DFT results

| formula | symmetry | system | theory | remark | result | experiment |
|---|---|---|---|---|---|---|
| SrPtZn | P63/mmc | In substituting for Zn, 1 in 8 | rSCAN | doubtful | density of states within about 0.4 eV of the Fermi energy 0.356 states/eV per atom | - |
| Ba₂ThAg₂Se₅ | C2/m | Rb_{Ba} center, 1 in every 6 substituted | r2SCAN+D3(BJ) | doubtful | substitution energy E_sub 2.96 eV | - |
| Mg₂Sc₂Au₃Zn | P4̄m2 | Pb_{Mg} center, 1 in every 8 substituted | DFT-PBEsol | - | density of states within about 0.4 eV of the Fermi energy 0.464 states/eV per atom | - |
| alpha-quartz SiO2 | P3221 | Na substituting for Si, 5.56% Na | DFT-r2SCAN | doubtful: the cell's symmetry or starting geometry may have kept it from a lower structure | lattice parameter along the a axis 4.946 Å; unit-cell edge length c 5.512 Å; average bond length at the dopant site (4 nearest neighbors) 2.123 Å; relative variation of the volume per atom 3.514 % | - |
| NbRu₂RhAl₂ | P4mm | Co_{Ru} center (14-fold site), 1 in every 8 substituted | DFT-r2SCAN | - | lattice parameter along the a axis 3.031 Å; unit-cell edge length c 9.164 Å; average bond length at the dopant site (14 nearest neighbors) 2.810 Å; relative variation of the volume per atom -1.227 % | - |
| HfMoGe | Pnma | - | DFT-HSE06 | - | density of states within about 0.4 eV of the Fermi energy 0.329 states/eV per atom | - |
| GdTaO4 | P2/c | (010) surface, 5.5 Å film | DFT-HSE06 | - | magnetic moment 1.17 μB per atom | - |
| BaMg2Si2 | I4/mmm | (100) surface, 13.8 Å film | DFT-r2SCAN | - | density of states within about 0.2 eV of the Fermi energy 0.217 states/eV per atom | - |
| CsAuSe₃ (001) surface | C2/c | 14.1 Å thick | r2SCAN+SOC | - | VBM depth below vacuum 5.08 eV | - |
| SrAl₂Te₄ | Cccm | Si_{Al} center, 1 in every 8 substituted | DFT-HSE06 | - | substitution energy E_sub 2.21 eV | - |
| Ni₄Au₂Si₇ (001) surface | C2/m | 22.4 Å thick | rMS-RPBEl | - | theoretical VBM–CBM gap 0.00 eV | - |
| Ti4SiC2Sb | P-6m2 | (11-20) surface, 4.7 Å film | DFT-r2SCAN | - | mean NN distance 2.180 Å; slab thickness between the outermost nuclei 4.163 Å; minimum nearest-neighbour distance 1.981 Å | - |
| Na₅NpO₆ | C2/m | V_{Na} (q = 0) center (site 2 of 3), supercell size: 36 atoms | HSE03 | doubtful: the k-mesh, or the interpolation on it, may be too coarse | theoretical largest Eg near the Fermi energy 2.447 eV; theoretical energy of the lowest unoccupied state relative to the highest occupied state 0.000 eV | - |
| Ta5Mo4Co | P4/mmm | (110) surface, 6.8 Å film | DFT-PBEsol | - | γ_surf 2.95 J/m2 | - |
| Ti₈Co₃Ag | P4/mmm | - | DFT-PBEsol | - | lattice parameter along the a axis 2.943 Å; unit-cell edge length c 20.07 Å | - |
| scheelite-type CaMoO4 | I41/a | - | PET-OMat-S (machine-learned potential) | - | mean atomic volume 13.4 Å³ per atom | volume = 12.98 Å³/atom (diffraction) |
| CaIn6Ga | P4/mmm | - | r2SCAN+D4 | - | density of states within about 0.4 eV of the Fermi energy 0.416 states/eV per atom | - |
| Ag₃GeS₄ | Pmn2₁ | V_{Ge} (q = 0) center, supercell size: 32 atoms | r2SCAN+D3(BJ)-ATM | - | density of states within about 0.4 eV of the Fermi energy 0.459 states/eV per atom | - |
| ScZr₄Cu | P4/mmm | - | DFT-r2SCAN | - | mean atomic volume 21.5 Å³ per atom | - |
| Zr2S3 | C2/m | (010) surface, 5.4 Å film | r2SCAN+SOC | - | density of states within about 0.2 eV of the Fermi energy 0.473 states/eV per atom | - |
| MnAs₂F₁₂ | - | isolated sheet | DFT-HSE06 | - | VBM depth below vacuum 10.02 eV | - |
| PbSnSSe | R-3m | (10-10) surface, 6.0 Å film | rMS-RPBEl | doubtful: it includes the strain energy of another functional's geometry | γ_surf 0.20 J/m2 | - |
| calcium iodide | R3̄m | isolated sheet, 4-layer slab | PBEsol+D3(BJ) | - | VBM depth below vacuum 6.62 eV | - |
| Er₂RuAu₃Sn₂ | P4̄m2 | - | DFT-r2SCAN | - | mean atomic volume 20.7 Å³ per atom | - |